| Crystal | Symmetry | Theory | Result | measured |
|---|---|---|---|---|
| OsTcLaGe<sub>2</sub> | No. 119 | r²SCAN+rVV10 | mass density 10.07 g/cm3; formation energy with respect to competing phases 70 meV atom⁻¹; cohesive energy E<sub>c</sub> 5.99 eV/atom; electronic density of states at the Fermi level N(E<sub>F</sub>) 0.77 per eV per atom | - |
| InLiSb | No. 216 | DFT (r2SCAN) | photon-energy span of the hyperbolic band 0.00 eV; chroma 11; CIE 1976 lightness (L*) 74; redness (a*) 1; b* component in CIE L*a*b* color space -11; plasma energy (minimum over polarisation directions) 3.83 eV | - |
| CsNaSe | P63/mmc | r²SCAN+rVV10 | average volume per atom 35 Å3/atom | CsNaSe (P4/nmm): volume 33.56 Å³/atom (diffraction) |
| lithium scandium oxide | No. 141 | DFT (r2SCAN) | enthalpy of formation -3.2 eV/atom | - |
| SrSbBr<sub>2</sub>F<sub>5</sub> | No. 2 | r²SCAN+rVV10 | average volume per atom 20 Å3/atom | - |
| Li2IrC | P6/mmm | r²SCAN+rVV10 | calculated band gap 0.0 eV | - |
| ZrBa<sub>4</sub>B<sub>9</sub>N<sub>9</sub>F<sub>12</sub> | No. 5 | DFT (r2SCAN) | average volume per atom 13 Å3/atom | - |
| bismuthyl nitrate | No. 8 | r²SCAN+rVV10 | mass density 6.22 g/cm3; formation energy with respect to competing phases 116 meV atom⁻¹; cohesive energy E<sub>c</sub> 3.82 eV/atom | BiO(NO3) (phase not stated): density 4.93 g/cm³ (298 K) |